{"compound": "Al4N3P", "space_group": "Cmc21", "system": "C substituting for N (site 1 of 2), 1 in 18", "method": "DFT-r2SCAN", "computed largest E_g near the Fermi energy [eV]": 1.426, "computed HOMO-LUMO energy gap ΔE_HL [eV]": 0.480}
{"compound": "Cd8S6SeTe", "space_group": "R3m, rhombohedral", "system": "Te(i)[0] defect, 48-site supercell", "method": "revPBE0", "computed largest E_g near the Fermi energy [eV]": 1.718, "computed HOMO-LUMO energy gap ΔE_HL [eV]": 1.718}
{"compound": "Sr4N2BrI", "space_group": "R-3m", "system": "neutral Sr interstitial, 32-atom cell", "method": "DFT-HSE06", "computed largest E_g near the Fermi energy [eV]": 1.923, "computed HOMO-LUMO energy gap ΔE_HL [eV]": 0.030, "net magnetic moment of the simulation cell (spin only) [μB]": 2, "maximum local spin moment [μB]": 0.210}
{"compound": "GeSiN2O", "space_group": "Pc, monoclinic", "system": "Se(O) defect (next to 1 Ge and 1 Si), substitution level 1/8", "method": "DFT-HSE06", "computed largest E_g near the Fermi energy [eV]": 3.720, "computed HOMO-LUMO energy gap ΔE_HL [eV]": 3.720}
{"compound": "YIrZn4", "space_group": "F-43m, cubic", "system": "Y(Zn)[0] defect, 24-site supercell", "method": "r²SCAN+rVV10", "computed largest E_g near the Fermi energy [eV]": 0.579, "computed HOMO-LUMO energy gap ΔE_HL [eV]": 0.000}
{"compound": "KBrF4", "space_group": "I4/mcm, tetragonal", "system": "Na(K) defect, substitution level 1/4", "method": "TASK", "computed largest E_g near the Fermi energy [eV]": 4.332, "computed HOMO-LUMO energy gap ΔE_HL [eV]": 4.332}
{"compound": "Ba2ZnSi2SO6", "space_group": "P1", "system": "close pair", "method": "PBEsol+D3", "computed largest E_g near the Fermi energy [eV]": 3.439, "computed HOMO-LUMO energy gap ΔE_HL [eV]": 3.439}
{"compound": "LaOH", "space_group": "R-3m, rhombohedral", "method": "M06-SX", "computed largest E_g near the Fermi energy [eV]": 4.329, "computed HOMO-LUMO energy gap ΔE_HL [eV]": 4.329}
{"compound": "Mg2Cr3GaS8", "space_group": "R-3m, rhombohedral", "system": "Cr(Mg)[0] defect, 28-site supercell", "method": "DFT-HSE06", "remark": "not the ground state; doubtful", "computed largest E_g near the Fermi energy [eV]": 0.285}
{"compound": "BeCdSn2As4", "space_group": "I-42m, tetragonal", "system": "Li(Be) defect, substitution level 1/5", "method": "r²SCAN+D3(BJ)", "computed largest E_g near the Fermi energy [eV]": 0.322, "computed HOMO-LUMO energy gap ΔE_HL [eV]": 0.000}
{"compound": "SnGe7Si4", "space_group": "Pm", "system": "neutral Si-on-Ge antisite (site 1 of 7), 24-atom cell", "method": "DFT-r2SCAN", "computed largest E_g near the Fermi energy [eV]": 0.267, "computed HOMO-LUMO energy gap ΔE_HL [eV]": 0.267}
{"compound": "Ga7P3As3Sb", "space_group": "Cm, monoclinic", "method": "N12-SX", "computed largest E_g near the Fermi energy [eV]": 0.700, "computed HOMO-LUMO energy gap ΔE_HL [eV]": 0.700}
{"compound": "chalcopyrite CuGaSe2", "space_group": "I-42d, tetragonal", "system": "Cr(Cu) defect, substitution level 1/8", "expt.": "undoped CuGaSe2 (chalcopyrite, I-42d): band gap = 1.68 eV", "method": "DFT-r2SCAN", "computed largest E_g near the Fermi energy [eV]": 0.253, "computed HOMO-LUMO energy gap ΔE_HL [eV]": 0.000}
{"compound": "BiIn2SbTe6", "space_group": "Cm, monoclinic", "system": "Se(Te) defect (site 6 of 6), substitution level 1/18", "method": "HSE06+D3(BJ)", "computed largest E_g near the Fermi energy [eV]": 0.400, "computed HOMO-LUMO energy gap ΔE_HL [eV]": 0.400}
{"compound": "Mo2S2SeTe", "space_group": "P-6m2, hexagonal", "method": "PBE0-1/3", "computed largest E_g near the Fermi energy [eV]": 1.685, "computed HOMO-LUMO energy gap ΔE_HL [eV]": 1.685}
{"compound": "NaLa2FeO6", "space_group": "R-3, rhombohedral", "system": "Mn(Fe) defect, substitution level 1/4", "method": "r²SCAN+rVV10", "computed largest E_g near the Fermi energy [eV]": 1.272, "computed HOMO-LUMO energy gap ΔE_HL [eV]": 0.179}
{"compound": "Hf3Zr2SSe9", "space_group": "P3m1", "system": "neutral Se vacancy (site 7 of 9), 45-atom cell", "method": "r²SCAN+D3(BJ)", "remark": "doubtful", "computed largest E_g near the Fermi energy [eV]": 0.408}
{"compound": "Ti5Pt4NiGe5", "space_group": "Cm, monoclinic", "method": "DFT-HSE06", "computed largest E_g near the Fermi energy [eV]": 1.224, "computed HOMO-LUMO energy gap ΔE_HL [eV]": 1.224}
{"compound": "Ga9Al17PbP18As9", "space_group": "Imm2, orthorhombic", "method": "DFT (LDA)", "computed largest E_g near the Fermi energy [eV]": 0.826, "computed HOMO-LUMO energy gap ΔE_HL [eV]": 0.000}
{"compound": "SrAlVO5", "space_group": "C2/c, monoclinic", "method": "DD-RSH-CAM", "computed largest E_g near the Fermi energy [eV]": 5.918, "computed HOMO-LUMO energy gap ΔE_HL [eV]": 5.918}
{"compound": "K2FeCuC6N6", "space_group": "P-1, triclinic", "system": "V(K)[0] defect, 32-site supercell", "method": "DFT-r2SCAN", "computed largest E_g near the Fermi energy [eV]": 2.751, "computed HOMO-LUMO energy gap ΔE_HL [eV]": 0.000}
{"compound": "Mg6S5Se", "space_group": "C2/m", "system": "Te substituting for Se, 1 in 6", "method": "DFT (LDA)", "computed largest E_g near the Fermi energy [eV]": 2.160, "computed HOMO-LUMO energy gap ΔE_HL [eV]": 2.160}
{"compound": "Cd2Sn3ZnO6", "space_group": "Cm, monoclinic", "system": "V(Cd)[0] defect (4-fold site), 24-site supercell", "method": "rVV10", "remark": "doubtful: it relaxed to a cell whose proportions differ from the given one's by over 8%", "computed largest E_g near the Fermi energy [eV]": 0.334, "computed HOMO-LUMO energy gap ΔE_HL [eV]": 0.000}
{"compound": "chalcopyrite AgGaSe2", "space_group": "I-42d, tetragonal", "system": "Sb(Ag) defect, substitution level 1/8", "expt.": "undoped AgGaSe2 (chalcopyrite, I-42d): band gap = 1.83 eV (300 K)", "method": "DD-r²SCANH", "remark": "doubtful", "computed largest E_g near the Fermi energy [eV]": 0.646}
{"compound": "corundum-type In2S3", "system": "Pt(In) defect, substitution level 1/12", "expt.": "undoped In2S3 (I41/amd): band gap = 2.12 eV (powder, optical characterisation)", "method": "DFT-PBEsol", "computed largest E_g near the Fermi energy [eV]": 0.615, "computed HOMO-LUMO energy gap ΔE_HL [eV]": 0.000}
{"compound": "In4AlP3Sb2", "space_group": "I-4m2, tetragonal", "system": "Ga(In) defect (next to 4 P), substitution level 1/12", "method": "DFT-HSE06", "computed largest E_g near the Fermi energy [eV]": 0.918, "computed HOMO-LUMO energy gap ΔE_HL [eV]": 0.918}
{"compound": "HgIn4P4S", "space_group": "R3m, rhombohedral", "system": "Ga(In) defect (site 2 of 4), substitution level 1/16", "method": "DD-RSH-CAM", "computed largest E_g near the Fermi energy [eV]": 1.196, "computed HOMO-LUMO energy gap ΔE_HL [eV]": 1.196}
{"compound": "rutile TiO2", "space_group": "P42/mnm", "expt.": "band gap = 3.0 eV (rutile)", "method": "r²SCAN+D3(BJ)", "computed largest E_g near the Fermi energy [eV]": 2.213, "computed HOMO-LUMO energy gap ΔE_HL [eV]": 2.213}
{"compound": "PbBPO5", "space_group": "P3121", "system": "neutral O vacancy (next to 1 P), 24-atom cell", "method": "DFT-PBEsol", "computed largest E_g near the Fermi energy [eV]": 3.466, "computed HOMO-LUMO energy gap ΔE_HL [eV]": 3.466}
{"compound": "γ-Li3PS4", "system": "I(S) defect (site 2 of 3), substitution level 1/16", "method": "DFT-HSE06", "computed largest E_g near the Fermi energy [eV]": 1.403, "computed HOMO-LUMO energy gap ΔE_HL [eV]": 1.398, "net magnetic moment of the simulation cell (spin only) [μB]": 1, "maximum local spin moment [μB]": 0.265}
{"compound": "triclinic CaGe2O5", "method": "DD-r²SCANH", "computed largest E_g near the Fermi energy [eV]": 6.118, "computed HOMO-LUMO energy gap ΔE_HL [eV]": 6.118}
{"compound": "Cu4TiTe4", "space_group": "I-42m", "system": "neutral Li interstitial, 36-atom cell", "method": "DFT-HSE06", "computed largest E_g near the Fermi energy [eV]": 1.474, "computed HOMO-LUMO energy gap ΔE_HL [eV]": 0.000}